First-principles data

Task: estimate the r2SCAN result for the gold aluminum oxide AuAlO2 [No. 166].
Answer: average volume per atom 11.1 A^3/atom

Q: What does r2SCAN+D4 give for ordered W0.5Mo0.5Te2 [No. 51]?
A: The average volume per atom is 25.9 A^3/atom.

Q: What does r2SCAN give for the calcium rhodium boride Ca3Rh8B6 [No. 69]?
A: The average volume per atom is 13.4 A^3/atom.
In experiments on it, the volume is 13.37 Å³/atom (diffraction).

Q: What does r2SCAN give for the rubidium calcium iridium hydride RbCaIrH6 [No. 156]?
A: The average volume per atom is 14.4 A^3/atom.

Task: estimate the r2SCAN result for CoBe3 intermetallic [No. 139].
Answer: average volume per atom 8.3 A^3/atom

Q: What does r2SCAN give for lithium metavanadate [No. 167]?
A: The average volume per atom is 9.1 A^3/atom.

Task: estimate the r2SCAN+rVV10 result for Rb2AgBiF6 [Fm-3m].
Answer: average volume per atom 19.4 A^3/atom

Q: What does r2SCAN give for half-Heusler MgNiSb [No. 216]?
A: The average volume per atom is 18.3 A^3/atom.

Task: estimate the r2SCAN result for Li2Zr2NbN4 [R-3m].
Answer: average volume per atom 10.6 A^3/atom

Q: What does r2SCAN give for CaHg5Zn2 intermetallic [No. 71]?
A: The average volume per atom is 22.6 A^3/atom.

Q: What does PBEsol give for the barium tin telluride BaSnTe2 [No. 166]?
A: The average volume per atom is 36.6 A^3/atom.

Q: What does r2SCAN give for Hf2O7Sm2 pyrochlore?
A: The average volume per atom is 13.5 A^3/atom.

Task: estimate the r2SCAN+rVV10 result for the potassium palladium telluride K2PdTe [No. 63].
Answer: average volume per atom 30.4 A^3/atom

Task: estimate the HSE06 result for KBeCl3 [R32].
Answer: average volume per atom 32.9 A^3/atom

Task: estimate the r2SCAN+rVV10 result for ClO6TaTe2 [No. 2].
Answer: average volume per atom 16.4 A^3/atom

Q: What does r2SCAN+rVV10 give for the strontium zinc phosphide SrZn2P2 [No. 164]?
A: The average volume per atom is 20.2 A^3/atom.

Task: estimate the r2SCAN result for the scandium zirconium nitride Sc2ZrN3 [No. 129].
Answer: average volume per atom 11.6 A^3/atom

Task: estimate the r2SCAN result for CaGa2S4 [I-4].
Answer: average volume per atom 23.2 A^3/atom
In the lab, CaGa2S4 (P21/c) shows a volume of 22.55 Å³/atom (270 K, diffraction).

Q: What does r2SCAN give for CaPdAg intermetallic [No. 62]?
A: The average volume per atom is 21.1 A^3/atom.

Task: estimate the r2SCAN+rVV10 result for caesium metaphosphate [No. 14].
Answer: average volume per atom 19.1 A^3/atom

Q: What does r2SCAN give for tetragonal BaCu2S2?
A: The average volume per atom is 19.1 A^3/atom.
In the lab, BaCu2S2 (Pnma) shows a volume of 19.67 Å³/atom (diffraction).

Task: estimate the r2SCAN+rVV10 result for calcium monouranate [No. 166].
Answer: average volume per atom 12.6 A^3/atom

Task: estimate the r2SCAN result for the lithium magnesium sulfide Li2Mg2S3 [No. 166].
Answer: average volume per atom 16.5 A^3/atom

Task: estimate the r2SCAN+D4 result for Se2Te [No. 5].
Answer: average volume per atom 29.3 A^3/atom

Task: estimate the r2SCAN result for NaAlTe2 [Pna21].
Answer: average volume per atom 34.4 A^3/atom

Task: estimate the r2SCAN result for L21 InPd2Ti.
Answer: average volume per atom 16.4 A^3/atom

Q: What does r2SCAN+rVV10 give for the potassium titanium sulfide K2TiS3 [No. 63]?
A: The average volume per atom is 25.9 A^3/atom.

Task: estimate the r2SCAN result for the sodium cadmium tin oxide Na2CdSnO4 [No. 10].
Answer: average volume per atom 12.5 A^3/atom

Q: What does r2SCAN give for the palladium bismuth antimonide Pd3Bi5Sb [No. 157]?
A: The average volume per atom is 25.6 A^3/atom.

Task: estimate the r2SCAN result for bismuth iridate [No. 227].
Answer: average volume per atom 12.5 A^3/atom

Task: estimate the r2SCAN result for Lu2RuIn intermetallic [No. 123].
Answer: average volume per atom 21.5 A^3/atom

Task: estimate the r2SCAN result for skutterudite iridium triphosphide.
Answer: average volume per atom 16.3 A^3/atom